tetragonal Ce<sub>2</sub>LaOSn [P4/mmm, tetragonal]; PBEsol+U; electronic density of states near the Fermi level (within about 0.2 eV) 2.184 states/eV per atom; spin polarization ratio near the Fermi energy 35.94 %; maximum site-projected spin moment 0.565 Bohr magnetons
cubic CuSe<sub>4</sub>Zn<sub>3</sub> [P-43m, cubic]; r2SCAN (remark: without LO-TO splitting); maximum zone-center phonon frequency (no LO-TO splitting) 216 cm^-1
Al6N2P3Sb [Pm]; MACE-MPA-0 (machine-learned potential); bulk modulus B<sub>0</sub> 94 GPa
rhombohedral Sb<sub>2</sub>Te<sub>3</sub> [R-3c, rhombohedral]; PET-OMAD-S (machine-learned potential); formation enthalpy 0.0 eV/atom [measured: Sb2Te3 (trigonal, R-3m): formation enthalpy = -57 kJ/mol]
γ-brass Au<sub>9</sub>In<sub>4</sub>, +1.5% isotropic strain within the (001) plane; PBEsol; electronic density of states near the Fermi level (within about 0.4 eV) 0.227 states/eV per atom; ΔE vs. the undeformed cell 4.259 meV per atom; average in-plane stress (tensile positive) 2.256 GPa
rhombohedral AgCo [R-3m, rhombohedral], +0.8% isotropic strain within the (0001) plane; PBEsol+DMFT; largest local d moment surviving at long times in the paramagnet 1.515 Bohr magnetons; maximum equal-time d-shell moment 1.826 Bohr magnetons; quasiparticle mass enhancement 6.183
orthorhombic Rh<sub>3</sub>TiZr<sub>2</sub> [Immm, orthorhombic], uniaxial strain ∥ [001]: +4.5%; r2SCAN; electronic density of states near the Fermi level (within about 0.2 eV) 0.384 states/eV per atom; ΔE vs. the undeformed cell 16.75 meV per atom; uniaxial stress σ (positive in tension) 7.129 GPa
monoclinic BaGd<sub>2</sub>Se<sub>3</sub> [C2/m, monoclinic], +0.8% isotropic strain within the (100) plane; PBEsol; magnetization M 0.0 μ_B/atom
tetragonal NiPd<sub>2</sub>Sn [P4/nmm, tetragonal]; r2SCAN (remark: without LO-TO splitting); maximum zone-center phonon frequency (no LO-TO splitting) 224 cm^-1
Pt5S8Se2 [P-3m1], at 0.5 GPa; HSE06+D3; calculated band gap E<sub>g</sub> 0.9 eV
PuZn2 [P6/mmm]; r2SCAN; electronic density of states near the Fermi level (within about 0.2 eV) 0.616 states/eV per atom; Fermi velocity averaged over the Fermi surface 3.906 10⁵ m/s; spin polarization ratio near the Fermi energy 41.11 %; maximum site-projected spin moment 5.399 Bohr magnetons
tetragonal AlCo<sub>2</sub>Ni [P4/mmm, tetragonal]; HSEsol; lowest optical phonon frequency at Γ (imaginary shown as negative) 181.0 cm^-1
tetragonal Bi<sub>2</sub>O<sub>2</sub>Se [I4/mmm, tetragonal], [001], [100] shear strain component = +0.75%; HISS+SOC (remark: doubtful); hole eff. mass (directional harmonic avg.) 0.449 m₀ [measured: unstrained Bi2O2Se (I4/mmm): hole mass = 2.41 m_e (single crystal, longitudinal, ARPES)]
monoclinic AlGaSSe<sub>2</sub> [Cm, monoclinic], ordered Cm structure with 57% unlike-atom pairs; r2SCAN; formation enthalpy -0.9 eV/atom
monoclinic NiPtTe<sub>10</sub> [C2/m, monoclinic], +2% (001) biaxial strain, out-of-plane dimension fixed; r2SCAN; calculated band gap E<sub>g</sub> 0.0 eV
Nb2Au4Cd3 [P-3m1], on the lattice of Zr2Au4Cd3; SOGGA; electronic density of states near the Fermi level (within about 0.2 eV) 0.617 states/eV per atom
tetragonal Cu<sub>2</sub>O<sub>2</sub>SSb<sub>2</sub>Se [P4mm, tetragonal]; SCAN0; calculated minimum vertical band gap 2.239 eV
trigonal Bi<sub>2</sub>CdZn<sub>2</sub> [P-3m1, trigonal]; HSE06 (remark: doubtful: it includes the strain energy of another functional's geometry); formation enthalpy 0.1 eV/atom
CaCu5-type Co<sub>5</sub>Gd; PBEsol (remark: not the ground state); mean atomic volume 13 Å3/atom [measured: volume = 14.12 Å³/atom (diffraction)]
rhombohedral Be<sub>2</sub>Mg<sub>3</sub>Se<sub>2</sub>Te<sub>3</sub> [R3m, rhombohedral], -1% isotropic strain within the (0001) plane; PET-OMat-S (machine-learned potential); ΔE vs. the undeformed cell 1.303 meV per atom; average in-plane stress (tensile positive) -0.808 GPa
orthorhombic Al<sub>5</sub>InP<sub>6</sub> [C222, orthorhombic], -0.75% isotropic strain within the (001) plane; r2SCAN; hole eff. mass (directional harmonic avg.) 0.379 m₀; ΔE vs. the undeformed cell 1.042 meV per atom; average in-plane stress (tensile positive) -1.025 GPa
rhombohedral Cd<sub>3</sub>In<sub>4</sub> [R-3m, rhombohedral], pressurized to 3 GPa; r2SCAN (remark: doubtful: the k-mesh, or the interpolation on it, may be too coarse); lattice parameter a 5.074 Å; unit cell dimension c 22.24 Å; minimum distance from Cd to its nearest neighbors 3.094 Å; maximum first-shell Cd–neighbour separation r<sub>max</sub> 3.652 Å
orthorhombic EuIn<sub>2</sub> [Imma, orthorhombic]; MACE-MPA-0 (machine-learned potential); Debye temperature from elastic constants 183.0 K
tetragonal CdMoTi<sub>2</sub> [P4/mmm, tetragonal]; vdW-DF-C09; mean atomic volume 17 Å3/atom